DFT results

We ran PBEsol on ZnGaAlO₄ (No. 74) (+0.5% (001) biaxial strain) and found that its computed band gap is 3.1 eV. We ran vdW-DF-cx on ordered Ba₀.₅Ca₀.₅HfO₃ (No. 225) (in the BaCaTi₂O₆ lattice) and found that its mean electron mass is 0.42 m_e. When Ti₂Nb₃CrN₆ (No. 156) is calculated with rev-vdW-DF2 (remark: doubtful: it includes the strain energy of another functional's geometry), the energy of formation is -1.3 eV/atom. When ordered Ge₀.₅Si₀.₅O₂ (No. 164) (in the SnSiO₄ lattice) is calculated with PBE, the mean distance to the nearest neighbour is 1.746 Å and the mean distance from the Ge site to its 4 nearest neighbours is 1.808 Å. When Co2MnGa (L2_1 full Heusler, Fm-3m) at ambient pressure is measured, the band gap is 0 eV (metallic, no gap). We ran TPSS on Heusler Co₂MnGa (external pressure of 12 GPa) and found that its computed band gap is 0.0 eV. We ran revPBE+U on Cd₂CrO₄ (No. 139) and found that its net moment is 0.3 μB/atom. We ran PET-OMat-S (machine-learned potential) on ordered ZrGe₀.₅Si₀.₅S (No. 115) (+0.8% (001) biaxial strain) and found that its energy relative to the unstrained cell is 1.772 meV/atom and its mean in-plane stress, positive in tension is 2.014 GPa. We ran PBE on Pb₂ZnO₃ (No. 71) and found that its density is 9.098 g/cm³, its mean distance to the nearest neighbour is 2.222 Å, its lattice constant a is 3.578 Å, its lattice constant b is 4.034 Å, its lattice constant c is 13.35 Å and its mean distance from the Zn site to its 4 nearest neighbours is 2.034 Å. As measured, FePt (P4/mmm) has a = 2.719, c = 3.722 Å (ordered FePt, small tetragonal cell). As measured, FePt (tetraferroplatinum, P4/mmm) has a density of 15.07 g/cm³. When fct iron platinum is calculated with PBE, the lattice constant a is 2.726 Å, the lattice constant c is 3.767 Å, the density is 14.89 g/cm³, the mean distance to the nearest neighbour is 2.695 Å, the shortest distance from Fe to its first shell of neighbours is 2.695 Å and the longest distance from Fe to its first shell of neighbours is 2.726 Å. We ran MACE-MPA-0 (machine-learned potential) on Cd₃Sn₅S₈ (No. 42) (remark: doubtful: it includes the strain energy of another functional's geometry) and found that its energy of formation is -0.3 eV/atom. When PdPt3 (Fm-3m) is calculated with PET-OMat-S (machine-learned potential), the volume is 16 Å³/atom. Experimentally, unstrained NaCO2 (P21/c) has a refractive index of 1.592 (at 589 nm, greatest principal value). We ran PBEsol on NaCO2 (P21/c) (+1% uniaxial strain along [010], other dimensions held) and found that its lowest optical phonon at the zone centre (negative if imaginary) is 56.75 cm⁻¹, its mean electronic relative permittivity is 2.350 and its long-wavelength refractive index (mean over directions) is 1.533.